First-principles data

C12H32N2S9 (C2) / LDA (remark: doubtful: it includes the strain energy of another functional's geometry) / formation energy: -0.21 eV/atom
ordered Ga0.2Al0.8As (I-4m2) / GGA-PBEsol / lowest optical phonon at the zone centre (negative if imaginary): 63.89 cm⁻¹
Ir5Co7 (P3m1) / MACE-MPA-0 (machine-learned potential) (remark: not the ground state; without LO-TO splitting) / highest zone-center phonon: 245 cm-1
monoclinic NiWO4 / HSE06 / calculated band gap: 3.57 eV [experiment: optical gap 3.0 eV (from a Tauc plot that assumes an indirect gap, at room temperature, by optical absorption, on a platelet of compacted powder)]
C12 Y1 (Fm-3m) / OFR2 / formation energy: 1.85 eV/atom
LaYGeN2O2 (P3m1) / r²SCAN (remark: doubtful: the cell is unstable against strain in DFT) / elastic constant C11: 150.8 GPa / elastic constant C12: 75.84 GPa / elastic constant C13: 75.61 GPa / elastic constant C33: 225.5 GPa / elastic constant C44: -5.92 GPa
Pu4As3P (Pm-3m) / LDA (VWN) / density of states within about 0.2 eV of the Fermi level: 3.781 states/eV per atom / spin polarisation near the Fermi level: 97.35 % / largest spin moment on one atom: 4.703 μB
Mn1 Ni2 Rh1 Se8 (C2/m), under 1 GPa pressure / vdW-DF2 (remark: not the ground state) / magnetic moment: 0.21 μB/atom
Hf4 Pd1 Pt1 (P4/mmm), under biaxial strain of +1.5% in the (001) plane / r²SCAN / volume: 19.3 Å³/atom
Bi1 O6 Sr2 Zr1 (P2_1/c), uniaxial [010] strain of -0.75% / GGA-PBEsol / density of states within about 0.4 eV of the Fermi level: 0.207 states/eV per atom / energy relative to the unstrained cell: 0.466 meV/atom / uniaxial stress, positive in tension: -1.231 GPa
Mn1 Rh1 Se4 (C2/m) / r2SCAN+rVV10 / magnetic moment: 0.46 μB/atom
C5H3Cl2N (Fmm2) / evGW@r2SCAN / calculated smallest direct gap: 7.461 eV
Cs1 K1 Mg4 Na2 P4 (I4mm) / PET-OMAD-S (machine-learned potential) / bulk modulus: 25 GPa
Bi2 I1 La1 O4 (P4/mmm) / r2SCAN0 / calculated band gap: 2.90 eV
cubic perovskite SrVO3, applied [110]–[001] shear of +6.75% / revTPSS (remark: doubtful: the k-mesh, or the interpolation on it, may be too coarse) / spin polarisation near the Fermi level: 20.16 % / largest spin moment on one atom: 0.354 μB
Co4 Ti3 (I4/mmm) / EAM (force field) / shear modulus (Hill average): 42.61 GPa / Young's modulus (Hill average): 116.0 GPa / elastic constant C11: 154.5 GPa / elastic constant C12: 129.4 GPa / elastic constant C13: 131.4 GPa / elastic constant C33: 158.8 GPa
Co1 Ga2 Ti1 (Cmcm) / r²SCAN / formation energy: -0.39 eV/atom
In4 La1 Rh2 Y1 (C2/m), under 1.5 GPa pressure / optPBE-vdW / volume: 22.6 Å³/atom
Au1 In1 Mg2 S4 (Fmm2) / r²SCAN / calculated band gap: 1.58 eV
N2 Ti1 V1 (R-3m), uniaxial [11-20] strain of -2.4% / r²SCAN / density of states within about 0.2 eV of the Fermi level: 0.524 states/eV per atom / mean Fermi velocity: 4.845 10⁵ m/s / energy relative to the unstrained cell: 8.278 meV/atom / uniaxial stress, positive in tension: -11.91 GPa
wurtzite ZnS (P6_3mc), under biaxial strain of +3% in the (11-20) plane / HSE06 / calculated smallest direct gap: 2.975 eV [experiment: unstrained ZnS (2H, P63mc): band gap 3.91 eV (2 K, gap at Gamma)]
S1 Se1 Sn1 (Ima2) / PBEsol+D3 (remark: doubtful: it relaxed to a cell whose proportions differ from the given one's by over 8%) / electron effective mass: 0.50 m_e
Hf3Nb3Ir2 (Pmm2) / PET-OMat-S (machine-learned potential) / formation energy: -0.44 eV/atom
Mg5Ag6Ga (Immm) / GGA-PBEsol / formation energy: -0.22 eV/atom
Ca1 Ga1 Pt2 Sn1 (P4/nmm) / SOGGA / formation energy: -0.76 eV/atom
As3 Ga4 N1 (Cm), applied [010]–[100] shear of +1.5% / LDA / density of states within about 0.2 eV of the Fermi level: 0.052 states/eV per atom
Ag2 Bi2 O4 Se2 Zr1 (I4/mmm), under biaxial strain of +1.5% in the (001) plane / HSE06 / onset of strong absorption (10 per μm): 2.314 eV / reflectance at 589 nm: 32.63 % / refractive index at 589 nm: 3.652 / refractive index at 193 nm: 1.864 / extinction coefficient at 193 nm: 1.843
BaSrAs2O6 (Cm) / r²SCAN / formation energy: -2.16 eV/atom
In2 Mg1 N4 Sn1 (I-42m) / HSE06 / calculated band gap: 1.36 eV
Ge2 Hf1 Se2 Te2 (C2/m) / r2SCAN+rVV10 / formation energy: -0.45 eV/atom
ilmenite-type MgGeO3 (R-3), -1% uniaxial strain along [0001] / HSE06 / calculated band gap: 6.05 eV [experiment: unstrained MgGeO3 (Pbca): optical gap 5.68 eV (polycrystal, 295 K, diffuse reflectance)]
MoCd12 (Im-3) / r²SCAN / calculated band gap: 0.00 eV